Simulation summary

compound	space group	system	method	result	experiment
NbSi$_{5}$C$_{6}$	P3m1	boron-on-carbon substitution ($\mathrm{B_{C}}$) (site 4 of 6), substituted fraction x = 1/24	DFT (r2SCAN)	length of lattice vector a 3.130 angstrom; c 15.69 angstrom; average nearest-neighbor distance at the 4-coordinate dopant site 1.930 angstrom; lattice volume change on a per-atom basis 0.951 %	-
InSe	R3m	-	PBE+D3(BJ)	length of lattice vector a 4.026 angstrom; c 24.81 angstrom; ρ 5.543 g/cc; mean nearest-neighbour (NN) spacing 2.655 angstrom; average interlayer spacing 8.270 angstrom	a = 4, c = 24.946 Å (γ-3R, single crystal), density = 5.53 g/cm³ (rhombohedral)
cubic antiperovskite Ca$_{3}$GeO	-	-	DFT (PBEsol)	length of lattice vector a 4.677 angstrom; ρ 3.391 g/cc; mean nearest-neighbour (NN) spacing 2.532 angstrom; average distance from Ge to its 12 nearest neighbors 3.307 angstrom	a = 4.728 Å (diffraction)
RbCu4S3	P4/mmm	-	DFT (PBE)	length of lattice vector a 3.941 angstrom; c 9.541 angstrom	a = 3.928, c = 9.43 Å (KCu4S3 type, single crystal, X-ray diffraction)
TaNbO$_{5}$	Pmc2$_{1}$	-	DFT (PBE)	length of lattice vector a 3.600 angstrom; lattice parameter b 5.758 angstrom; c 12.04 angstrom	-
AgCrSeTe	R3m	-	DFT-LDA	length of lattice vector a 3.766 angstrom; c 20.95 angstrom; ρ 7.094 g/cc; mean nearest-neighbour (NN) spacing 2.575 angstrom; smallest interatomic separation 2.542 angstrom	-
HfMoCN	P3m1	zirconium-on-hafnium substitution ($\mathrm{Zr_{Hf}}$), substituted fraction x = 1/9	DFT (r2SCAN)	length of lattice vector a 2.993 angstrom; c 5.766 angstrom; average nearest-neighbor distance at the 6-coordinate dopant site 2.333 angstrom; lattice volume change on a per-atom basis 0.202 %	-
W$_{2}$B	I4/mcm	tantalum-on-tungsten substitution ($\mathrm{Ta_{W}}$), substituted fraction x = 1/16	DFT (r2SCAN)	length of lattice vector a 5.572 angstrom; c 4.769 angstrom; average nearest-neighbor distance at the 15-coordinate dopant site 2.779 angstrom; lattice volume change on a per-atom basis 0.616 %	-
Hf$_{2}$ZrTiO$_{8}$	P$\bar{4}$2m	-	DFT (PBEsol)	length of lattice vector a 5.024 angstrom; c 5.037 angstrom	-
NbMoSe$_{2}$Te$_{2}$	P$\bar{6}$m2	antimony-on-niobium substitution ($\mathrm{Sb_{Nb}}$), substituted fraction x = 1/4	r2SCAN+rVV10	length of lattice vector a 3.576 angstrom; c 13.33 angstrom; average nearest-neighbor distance at the 6-coordinate dopant site 2.772 angstrom; lattice volume change on a per-atom basis 3.491 %	-
ordered NiGe$_{0.25}$Si$_{0.75}$	R3	silver-on-nickel substitution ($\mathrm{Ag_{Ni}}$) (next to 1 Ge, 6 Ni and 6 Si), substituted fraction x = 1/16	DFT (PBE)	length of lattice vector a 6.473 angstrom; c 8.165 angstrom; average nearest-neighbor distance at the 13-coordinate dopant site 2.747 angstrom; lattice volume change on a per-atom basis 3.071 %	-
Ti3Ta3Al2C4	P3m1	Ag substituting for Ti (site 3 of 3), 16.7% Ag	DFT (r2SCAN)	length of lattice vector a 3.113 angstrom; c 18.77 angstrom; average nearest-neighbor distance at the 3-coordinate dopant site 2.447 angstrom; lattice volume change on a per-atom basis 0.875 %	-
FePTe$_{3}$	-	2D sheet	DFT (PBE)	length of lattice vector a 6.691 angstrom; mean nearest-neighbour (NN) spacing 2.491 angstrom; thickness between the outermost atoms 3.008 angstrom; mean shortest distance from P to any other atom 2.169 angstrom	-
VO$_{2}$	-	(100) slab, ~9 Å thick	DFT (PBE)	length of lattice vector a 2.843 angstrom; lattice parameter b 4.588 angstrom; mean nearest-neighbour (NN) spacing 1.840 angstrom; thickness between the outermost atoms 8.830 angstrom	-
In3P2As	P-3m1	-	DFT (r2SCAN)	length of lattice vector a 3.919 angstrom; c 9.693 angstrom	-
TiTaNbO$_{6}$	C2/m	-	DFT (PBEsol)	length of lattice vector a 8.924 angstrom; lattice parameter b 6.877 angstrom; c 7.285 angstrom	-